Simulation summary

When rutile germanium(IV) oxide ((001) in-plane biaxial strain of +1%) is calculated with DFT-PBE (remark: without LO-TO splitting), the top zone-centre optical mode is 770 cm⁻¹. Experimentally, unstrained GeO2 (rutile, P42/mnm) has a highest zone-centre phonon of 870 cm⁻¹ (B2g Raman).
We ran DFT-PBEsol on SrCl2 (space group Pnnm) (on the lattice of CaCl2) (remark: without LO-TO splitting) and found that its top zone-centre optical mode is 261 cm⁻¹.
We ran PET-OMat-S (machine-learned potential) on Sn2GeSeTe2 (space group P3m1) (remark: without LO-TO splitting) and found that its top zone-centre optical mode is 157 cm⁻¹.
We ran PET-MAD-S 1.6 (machine-learned potential) on cuprite-type disilver oxide (+1.5% strain along [110], no Poisson relaxation) (remark: without LO-TO splitting) and found that its top zone-centre optical mode is 533 cm⁻¹. In experiments on unstrained Ag2O (Pn-3m), the highest zone-centre phonon is 540 cm⁻¹ (powder, 300 K, far-infrared absorption).
When ordered Cd0.5Zn0.5O (space group P3m1) ((0001) in-plane biaxial strain of +0.5%) is calculated with MACE-MPA-0 (machine-learned potential) (remark: without LO-TO splitting), the top zone-centre optical mode is 507 cm⁻¹.
When CsCu2Br3 (space group Cmcm) is calculated with DFT-PBEsol (remark: without LO-TO splitting), the top zone-centre optical mode is 189 cm⁻¹.
We ran PBE+D3 on BaAl4 (space group I4/mmm) (+3% biaxial strain in the (001) plane) (remark: without LO-TO splitting) and found that its top zone-centre optical mode is 310 cm⁻¹.
We ran PBE+D3(BJ) on ordered Hf0.5Zr0.5Se2 (space group P-3m1) ((0001) in-plane biaxial strain of -1%) (remark: without LO-TO splitting) and found that its top zone-centre optical mode is 264 cm⁻¹.
We ran DFT (LDA) on ordered AlP0.5Sb0.5 (space group R3m) ((0001) in-plane biaxial strain of +0.5%) (remark: without LO-TO splitting) and found that its top zone-centre optical mode is 419 cm⁻¹.
When In2GaP3 (space group Imm2) (+0.8% uniaxial strain along [010]) is calculated with DFT-PBEsol (remark: without LO-TO splitting), the top zone-centre optical mode is 357 cm⁻¹.
We ran PET-OMat-S+D3(BJ) (machine-learned potential) on gallium(III) antimonide (space group P63mc) (in the InSb lattice) (remark: without LO-TO splitting) and found that its top zone-centre optical mode is 169 cm⁻¹. In experiments on GaSb (F-43m), the highest zone-centre phonon is 226 cm⁻¹ (by Raman scattering, on a bulk sample).
When ordered Al0.25Ga0.75N (space group P3m1) is calculated with GFN1-xTB (tight binding) (remark: without LO-TO splitting), the top zone-centre optical mode is 522 cm⁻¹.
When ordered Cd0.5Hg0.5S0.5Te0.5 (space group P3m1) ((0001)-plane biaxial strain: +1.6%, cell clamped out of plane) is calculated with Stillinger-Weber (force field) (remark: without LO-TO splitting), the top zone-centre optical mode is 316 cm⁻¹.
When ditantalum pentoxide (space group Cmmm) (+1% uniaxial deformation along [010]) is calculated with CHGNet 0.3.0 (machine-learned potential) (remark: without LO-TO splitting), the top zone-centre optical mode is 817 cm⁻¹.
We ran GFN1-xTB (tight binding) on SiGe (space group R-3m) (-0.5% biaxial strain in the (0001) plane) (remark: without LO-TO splitting) and found that its top zone-centre optical mode is 389 cm⁻¹. In the lab, Si0.5Ge0.5 (diamond-type random alloy, Fd-3m) shows a highest zone-centre phonon of 490 cm⁻¹ (film, 300 K, Raman scattering).
When cadmium sulphite (space group P21/m) (in the PbSO3 lattice) is calculated with DFT-PBEsol (remark: without LO-TO splitting), the top zone-centre optical mode is 912 cm⁻¹.